{"compound": "S", "space_group": "P3221, no. 154", "method": "LDA", "remark": "doubtful: it relaxed to a cell whose proportions differ from the given one's by over 8%", "theoretical energy gap [eV]": 1.63, "measured": "S (Fddd): band gap = 2.65 eV (298 K)"}
{"compound": "Ga2PAs", "space_group": "Cm, no. 8", "system": "+3% (010) biaxial strain, out-of-plane dimension fixed", "method": "HISS", "theoretical energy gap [eV]": 1.75, "measured": "unstrained Ga2PAs (alloy, F-43m): band gap = 2.0 eV (300 K)"}
{"compound": "W-Rh-Co-Al compound W2Rh2CoAl5", "space_group": "P-1, no. 2", "system": "C2/m configuration", "method": "HSE06", "theoretical energy gap [eV]": 0.00}
{"compound": "Hf5ZrSe8 (hafnium zirconium selenide)", "space_group": "P1, no. 1", "system": "+1% strain applied along the [001] axis", "method": "HSE06", "theoretical energy gap [eV]": 0.00}
{"compound": "Cd-Pt-Al compound CdPt2Al", "space_group": "P4/mmm, no. 123", "system": "with the lattice vectors of MgPt2Al", "method": "WC", "theoretical energy gap [eV]": 0.00}
{"compound": "Ti-W-Ir-Cu compound TiWIrCu", "space_group": "Pm, no. 6", "system": "with the lattice vectors of TiWNiCu", "method": "HSE06", "theoretical energy gap [eV]": 0.00}
{"compound": "GdBi2O4Cl", "space_group": "P4/mmm, no. 123", "method": "PBEsol", "theoretical energy gap [eV]": 0.79, "measured": "band gap = 2.34 eV (powder, diffuse reflectance)"}
{"compound": "zircon-type ScVO4", "space_group": "I41/amd, no. 141", "system": "under uniaxial strain of -3.6% in the [001] direction, other dimensions fixed", "method": "HSE06", "theoretical energy gap [eV]": 4.39, "measured": "unstrained ScVO4 (I41/amd): optical gap = 3.49 eV (77 K, lowest band of the luminescence excitation spectrum)"}
{"compound": "Ca2MgRhO6", "space_group": "R-3", "method": "r2SCAN", "remark": "not the ground state; doubtful: the gap is so narrow that the bands may be crossed or inverted", "theoretical energy gap [eV]": 0.11}
{"compound": "wurtzite-stannite Cu2CdGeS4", "space_group": "Pmn21", "method": "sX-LDA", "theoretical energy gap [eV]": 1.82, "measured": "band gap = 2.05 eV (orthorhombic wurtzite-like, quoted from earlier experiment)"}
{"compound": "Mg2CdZnS4 (magnesium cadmium zinc sulfide)", "space_group": "P3m1, no. 156", "system": "P3m1 ordering, 30% unlike pairs", "method": "HSE06", "theoretical energy gap [eV]": 3.02}
{"compound": "HfZr3N4", "space_group": "C2/m", "system": "-0.75% uniaxial strain along [100]", "method": "LDA", "theoretical energy gap [eV]": 0.00}
{"compound": "Nb-Ni-Pt compound Nb6NiPt", "space_group": "Pm-3, no. 200", "method": "HSE06", "theoretical energy gap [eV]": 0.00}
{"compound": "BeAg2SnS4", "space_group": "I-42m", "method": "MS2", "theoretical energy gap [eV]": 0.73}
{"compound": "Bi2MoO6 (bismuth molybdenum oxide)", "space_group": "Aea2, no. 41", "method": "vdW-DF3-opt1", "theoretical energy gap [eV]": 1.98, "measured": "Bi2MoO6 (Pca21): band gap = 2.7 eV (direct, approximate)"}
{"compound": "In", "space_group": "Fm-3m", "method": "M06-SX", "theoretical energy gap [eV]": 0.00, "measured": "In (I4/mmm): band gap = 0 eV (a metal, no gap)"}